SnGeS4 in I-4
functional: DFT (r2SCAN)
shear modulus: 12 GPa
Young's modulus E: 29 GPa

KSnAs in P63mc
functional: HSE06+D3
theoretical band gap: 1.17 eV
expt.: band gap 0.65 eV (powder, diffuse reflectance)

LaHf2Ir2 in I4/mmm
functional: DFT (r2SCAN)
shear modulus: 32 GPa
Young's modulus E: 89 GPa

(0001)-oriented InGa3Se4 surface in P3m1
functional: r2SCAN+rVV10
surface energy σ: 0.13 J/m2

Al8C3N4 in R-3m, neutral N vacancy
functional: DFT (r2SCAN)
net magnetic moment of the vacancy supercell relative to the pristine supercell: 0.00 μ_B

CsAlBr4 in Pnma, atoms: as cut
functional: G0W0 from r2SCAN
theoretical G0W0 band gap: 7.36 eV

Hf15VO32 in Cm
functional: DFT (r2SCAN)
shear modulus: 87 GPa
Young's modulus E: 222 GPa

Co28Al in I-43m, H_i center
functional: DFT (r2SCAN)
interstitial hydrogen binding energy: -0.36 eV
volume occupied by a single inserted H atom: 2.2 Å^3
change in the cell's net magnetic moment due to a single hydrogen interstitial: -0.01 μ_B
net moment loss −ΔM on addition of one H atom: 0.01 μ_B

Cs2RbAs2Cl9 in P-3m1
functional: r2SCAN+rVV10
formation energy from the elements: -1.59 eV atom⁻¹

(2-1-12)-oriented beta-Nb2C surface
functional: DFT (r2SCAN)
workfunction: 2.98 eV

Cu2HgSnTe3S in Cm
functional: hybrid DFT (HSE06)
theoretical smallest valence-to-conduction band separation at the same k-point: 0.40 eV
theoretical E_gap with SO coupling: 0.22 eV

BaDy2MnO5 in Pnma
functional: r2SCAN+U
formation energy from the elements: -3.32 eV atom⁻¹

Cd2ZnTe3 in Cc
functional: derived from a search for surface states (r2SCAN)
remark: may differ on a face or cut of like energy
fraction of the bulk semilocal band gap retained at the surface: 100 %

Ag2InBS4 in I-4
functional: r2SCAN+rVV10
formation energy from the elements: -0.45 eV atom⁻¹

In(SeO3)(OH) in P-1
functional: hybrid DFT (HSE06)
theoretical band gap: 5.13 eV

(0001)-oriented α-Ta2C surface in P-3m1
functional: DFT (r2SCAN)
remark: on (0001), next to Ta
r²SCAN barrier height ΔE‡ for dissociating adsorbed H2O: 0.32 eV
r2SCAN saddle-point energy for H2O dissociation: -0.454 eV
r2SCAN energy of H2O fragments coadsorbed on neighboring sites: -2.99 eV

Ca2Cu2HfS5 in C2/m
functional: r2SCAN+rVV10
atomic volume: 18.9 Å³/atom

(001)-oriented tetragonal Nb5Ge3 surface
functional: DFT (r2SCAN)
surface energy σ: 1.96 J/m2

Sc2Mg2Pd in I4/mmm
functional: DFT (r2SCAN)
shear modulus: 36 GPa
Young's modulus E: 90 GPa

La3ScO6 in Ia-3
functional: DD-RSH-CAM with spin-orbit coupling
theoretical DD-RSH-CAM E_g(min. direct) − E_g(fundamental): 0.17 eV

Mg2SnGeP4 in I-4
functional: DFT (r2SCAN)
formation energy from the elements: -0.40 eV atom⁻¹

YF3 in P-3c1
functional: DFT (r2SCAN)
formation energy from the elements: -4.46 eV atom⁻¹
expt.: YF3 (Pnma): formation enthalpy -1718 kJ/mol (at 298 K)

As2SeS2 in P21/c, V_Se center
functional: the study of a defect in HSE06 (with r2SCAN+rVV10's lattice and size correction)
donor level below the CBM (HSE06): 1.13 eV
defect acceptor charge transition level (CTL) relative to E_V from the HSE06 hybrid functional: 1.47 eV
ionisation energy of the defect's deepest level with respect to the nearer band edge (HSE06): 0.71 eV

stannite Cu2ZnGeS4
functional: DFT (r2SCAN)
hydrogenic donor binding energy: 22.4 meV
orbit radius of a donor electron in the hydrogenic model: 30.6 Å
static permittivity ε_s in the screened Coulomb potential of a point charge: 10.5

MgBe2S3 in Cc, Ge on S's site
functional: the study of a defect (r2SCAN, against HSE06's band edges)
mid-gap defect formation energy in the most favourable chemical-potential limit: 2.71 eV

YHfN2 in R-3m
functional: r2SCAN+rVV10
degree of elongation of the equilibrium particle shape: 1.01
equilibrium crystal shape (ECS) flatness: 1
dominant facet family's share of the equilibrium crystal shape (ECS) area: 98 %
average surface energy of the equilibrium crystal shape: 1.69 J/m2
formation energy E_f of 5 nm NPs: -1.877 eV atom⁻¹
equilibrium crystal shape (ECS) sphericity Ψ: 0.81

HgGa2O4 in Fd-3m
functional: r2SCAN+rVV10
bulk modulus: 181 GPa

BaAg2HgF6 in Cmmm
functional: DFT (r2SCAN)
magnetic moment per atom: 0.00 μB per atom

(10-1)-oriented MgTi2O5 surface in C2/c, on: cation
functional: r2SCAN+U
remark: with the H2O split
adsorption energy E_ads of H2O on a surface metal or metalloid cation: -2.33 eV

Fe2(SO4)3 in P21/c
functional: r2SCAN+U
bulk modulus: 57 GPa

La3Ni3Bi in P63/m
functional: r2SCAN+rVV10
magnetic moment per atom: 0.00 μB per atom

NaInO2 in R-3m
functional: DFT (r2SCAN)
shear modulus: 64 GPa
Young's modulus E: 159 GPa